{"compound": "YSc2Al2N5", "space_group": "Immm", "method": "SevenNet-0 (machine-learned potential)", "remark": "without LO-TO splitting", "top optical phonon [cm-1]": 729}
{"compound": "Sc3Ga2AlN6", "space_group": "P3m1", "method": "PBE", "lattice constant a [Å]": 3.359, "lattice constant c [Å]": 15.98, "density [g/cm³]": 4.099, "mean distance to the nearest neighbour [Å]": 1.996, "shortest distance from N to its first shell of neighbours [Å]": 1.913, "longest distance from N to its first shell of neighbours [Å]": 2.152}
{"compound": "GeSi3", "space_group": "Fmm2", "system": "-2% isotropic strain within the (100) plane", "method": "Tersoff (force field)", "energy relative to the unstrained cell [meV/atom]": 9.410, "mean in-plane stress, positive in tension [GPa]": -3.524}
{"compound": "Al5PAs2Sb2", "space_group": "Imm2", "method": "r2SCAN+D3(BJ)", "calculated smallest direct gap [eV]": 0.918}
{"compound": "beta-HGaO2", "system": "+1% isotropic strain within the (001) plane", "method": "PBEsol", "calculated smallest direct gap [eV]": 3.196, "measured": "HGaO2 (α, Pnma): optical gap = 5.27 eV (direct allowed transition, sol-gel dip-coated film on quartz, UV-VIS absorption)"}
{"compound": "Hf8C5", "space_group": "R-3m", "method": "SevenNet-l3i5 (machine-learned potential)", "shear modulus (Hill average) [GPa]": 85.69, "Young's modulus (Hill average) [GPa]": 219.4, "elastic constant C11 [GPa]": 293.4, "elastic constant C12 [GPa]": 109.5, "elastic constant C13 [GPa]": 105.1, "elastic constant C33 [GPa]": 272.6}
{"compound": "TiTaMoAl9", "space_group": "Fmm2", "method": "PBE", "volume [Å³/atom]": 15.6}
{"compound": "Ir2TlGe2", "space_group": "P-3m1", "method": "PET-OMat-S (machine-learned potential)", "remark": "without LO-TO splitting", "top optical phonon [cm-1]": 270}
{"compound": "LaAuAl3", "space_group": "I4mm", "system": "at 6 GPa", "method": "PBEsol", "change in volume [%]": -5.553}
{"compound": "KNaAl2Te4", "space_group": "I422", "system": "+3% uniaxial strain along [001]", "method": "PBEsol", "lowest optical phonon at the zone centre (negative if imaginary) [cm⁻¹]": 49.03}
{"compound": "PbTl2GeTe2", "system": "sheet", "method": "PBEsol", "calculated band gap [eV]": 0.00}
{"compound": "LiLaGeP2", "space_group": "Pmmm", "method": "PBE", "density [g/cm³]": 4.751, "mean distance to the nearest neighbour [Å]": 2.634, "lattice constant a [Å]": 3.998, "lattice constant b [Å]": 4.090, "lattice constant c [Å]": 5.995, "mean distance from the Ge site to its 8 nearest neighbours [Å]": 2.789}
{"compound": "K5AuPSb", "space_group": "P63mc", "method": "PBE", "hole mass (harmonic mean over directions) [m_e]": 2.128}
{"compound": "AlB5N6", "space_group": "P31m", "method": "PBE", "volume [Å³/atom]": 6.7}
{"compound": "ZrSn3O8", "space_group": "P2", "system": "keeping the Sn3GeO8 lattice", "method": "PBEsol", "calculated band gap [eV]": 2.84}
{"compound": "HfNb7N8", "space_group": "Cmmm", "method": "PET-OMAD-S (machine-learned potential)", "energy of formation [eV/atom]": -1.28}
{"compound": "galena (PbS)", "system": "R3m starting geometry", "method": "LDA", "volume [Å³/atom]": 25.0, "measured": "volume = 26.06 Å³/atom (250 K, diffraction)"}
{"compound": "Au4PdIn2Sn", "space_group": "Pmm2", "method": "PBEsol", "density [g/cm³]": 13.22, "mean distance to the nearest neighbour [Å]": 2.754, "lattice constant a [Å]": 3.423, "lattice constant b [Å]": 4.313, "lattice constant c [Å]": 10.57, "mean distance from the Pd site to its 7 nearest neighbours [Å]": 2.839}
{"compound": "YGaN2", "space_group": "P3m1", "method": "LDA", "hole mass (harmonic mean over directions) [m_e]": 3.465}
{"compound": "TiPt2CoSi4", "space_group": "Pm", "system": "-1.5% uniaxial deformation along [010]", "method": "PBE", "longest distance from Co to its first shell of neighbours [Å]": 2.448, "mean transverse strain [%]": 0.533}
{"compound": "PtCu6", "space_group": "R-3m", "system": "under an applied pressure of 10 GPa", "method": "r2SCAN", "change in volume [%]": -4.902}
{"compound": "GeSb2Se2Te2", "system": "ultrathin sheet, +0.75% uniaxial strain along the shortest lattice vector", "method": "HSE06@PBE", "remark": "doubtful", "ionization energy [eV]": 6.17}
{"compound": "Na2TaNbO6", "space_group": "P4/mmm", "method": "PBEsol", "mean electronic relative permittivity": 5.719, "long-wavelength refractive index (mean over directions)": 2.392, "birefringence (extraordinary less ordinary index)": -0.006}
{"compound": "Sc7AlN8", "space_group": "C2/m", "system": "+1% uniaxial strain along [010]", "method": "MACE-MPA-0 (machine-learned potential)", "energy relative to the unstrained cell [meV/atom]": 1.266, "uniaxial stress, positive in tension [GPa]": 3.627}
{"compound": "BaMnAsCl", "space_group": "Cm", "system": "+1.2% isotropic strain within the (001) plane", "method": "vdW-DF-C09", "volume [Å³/atom]": 28.0}
{"compound": "α-PbO2-type GeO2", "space_group": "Pbcn", "method": "LDA", "mean electronic relative permittivity": 4.594, "long-wavelength refractive index (mean over directions)": 2.143, "measured": "GeO2 (P42/mnm): electronic permittivity = 4.4 (along c); GeO2 (phase not stated): refractive index = 1.708 (at 589 nm, 4-coordinate polymorph)"}
{"compound": "Ir2NiCu", "space_group": "P-6m2", "method": "r2SCAN", "density of states within about 0.2 eV of the Fermi level [states/eV per atom]": 0.912, "mean Fermi velocity [10⁵ m/s]": 3.309, "spin polarisation near the Fermi level [%]": -41.31, "largest spin moment on one atom [μB]": 1.036}
{"compound": "TaW", "space_group": "R-3m", "method": "LDA", "density of states within about 0.4 eV of the Fermi level [states/eV per atom]": 0.716}
{"compound": "ScGaN2", "space_group": "R-3m", "method": "PBEsol", "volume [Å³/atom]": 10.3}
{"compound": "TiNbRu2", "space_group": "Fm-3m", "method": "MACE-MPA-0 (machine-learned potential)", "energy of formation [eV/atom]": -0.47}
{"compound": "YInGa2Al2P6", "space_group": "Cm", "method": "LDA", "volume [Å³/atom]": 22.1}
{"compound": "ZB InP", "system": "-1% isotropic strain within the (001) plane", "method": "GFN1-xTB (tight binding)", "energy relative to the unstrained cell [meV/atom]": 1.283, "mean in-plane stress, positive in tension [GPa]": -0.784}